Simulation summary

- orthorhombic Cu2 Lu3 Mg1 Rh3 (Amm2), +1.6% biaxial strain parallel to (001): WC density of states within about 0.2 eV of the Fermi level 0.429 states/eV per atom
- cubic Cd1 O1 (Fm-3m): r²SCAN longitudinal speed of sound in a polycrystal 5.204 km/s, transverse speed of sound in a polycrystal 2.538 km/s, elastic Debye temperature 359.4 K [expt.: Debye temperature 450 K]
- tetragonal Fe1 Mn4 (I4/m): PBEsol (remark: doubtful: it relaxed to a cell whose proportions differ from the given one's by over 8%) net magnetic moment 1.1 μB per atom
- rhombohedral Ba1 Fe1 O6 Sc2 (R-3): LDA density of states within about 0.2 eV of the Fermi level 0.568 states/eV per atom, spin polarisation near the Fermi level -100 %, largest spin moment on one atom 1.718 μB
- monoclinic C10H8Br2Fe (P2_1): r²SCAN+D3(BJ) (remark: without LO-TO splitting) highest zone-center phonon frequency 3248 cm⁻¹ [expt.: highest zone-centre phonon 3110 cm⁻¹ (powder, 295 K, FTIR in KBr pellet)]
- orthorhombic N3 Nb1 Ti2 (Immm): PET-MAD-S 1.6 (machine-learned potential) shear modulus (Hill average) 130.6 GPa, Young's modulus (Hill average) 336.5 GPa, Poisson's ratio (Hill average) 0.288, longitudinal speed of sound in a polycrystal 8.265 km/s, transverse speed of sound in a polycrystal 4.506 km/s, elastic Debye temperature 696.2 K
- MnCo2Sn (Fm-3m), +1.5% biaxial strain in the (111) plane: r²SCAN net magnetic moment 1.3 μB per atom [expt.: unstrained MnCo2Sn (Fm-3m): saturation moment per atom 1.27 μB]
- MgCdSn4O6 (Pm), +2% biaxial strain in the (001) plane, other dimensions held: HSE06+D3(BJ) theoretical band gap 1.0 eV